| formula | symmetry | system | functional | remark | result | lab value |
|---|---|---|---|---|---|---|
| Pd2PtSe3Te3 | - | neutral palladium antisite on the tellurium site (PdTe) in a sheet, supercell size: 36 atoms | HSE12 | doubtful: the step to a band edge, which was taken from another method's bands, may not hold here | computed largest gap near E_F 1.218 eV; computed energy gap between occupied and unoccupied states 1.218 eV | - |
| wolframite-type magnesium tungstate | - | erbium on the tungsten site (ErW), site fraction 1/4 | DD-RSH-CAM | doubtful | computed largest gap near E_F 1.649 eV | undoped MgWO4 (wolframite, monoclinic, P2/c): band gap = 4.06 eV |
| Cd5S2Se4Zn | No. 8 | arsenic on the selenium site (AsSe) (site 3 of 4), site fraction 1/12 | HSE06 | - | computed largest gap near E_F 1.245 eV; computed energy gap between occupied and unoccupied states 0.000 eV | - |
| monoclinic yttrium niobate | - | - | HSE06 | - | computed largest gap near E_F 5.215 eV; computed energy gap between occupied and unoccupied states 5.215 eV | optical gap = 4.4 eV (luminescence excitation spectrum) |
| InNbO4 | P2/c | S substituting for O (next to 1 Nb), 1 in 16 | HSE06 | - | computed largest gap near E_F 3.864 eV; computed energy gap between occupied and unoccupied states 3.864 eV | - |
| Ag2MgSe4Ti | No. 82 | neutral selenium vacancy (VSe), supercell size: 32 atoms | PBE0 | - | computed largest gap near E_F 2.749 eV; computed energy gap between occupied and unoccupied states 2.749 eV | - |
| Sr2InNbO6 | P21/c | - | r²SCAN50 | - | computed largest gap near E_F 8.687 eV; computed energy gap between occupied and unoccupied states 8.687 eV | - |
| K2PbSSe | No. 2 | neutral sulfur antisite on the selenium site (SSe), supercell size: 30 atoms | AK13 | - | computed largest gap near E_F 1.904 eV; computed energy gap between occupied and unoccupied states 1.904 eV | - |
| ScSH | P-6m2 | - | DD-RSH-CAM | - | computed largest gap near E_F 1.936 eV; computed energy gap between occupied and unoccupied states 1.936 eV | - |
| YAG (Y3Al5O12) | Ia-3d | Zr substituting for Y, 1 in 12 | TM | - | computed largest gap near E_F 3.823 eV; computed energy gap between occupied and unoccupied states 0.486 eV | undoped Y3Al5O12 (garnet, Ia-3d): optical gap = 6.2 eV (approximate, ultraviolet absorption) |
| CuKS | No. 194 | silver on the potassium site (AgK), site fraction 1/8 | HSE06 | - | computed largest gap near E_F 1.010 eV; computed energy gap between occupied and unoccupied states 1.010 eV | - |
| Cd6SSe4Te | No. 1 | aluminum on the cadmium site (AlCd) (next to 1 S, 2 Se and 1 Te), site fraction 1/18 | HSE06 | - | computed largest gap near E_F 1.415 eV; computed energy gap between occupied and unoccupied states 0.000 eV | - |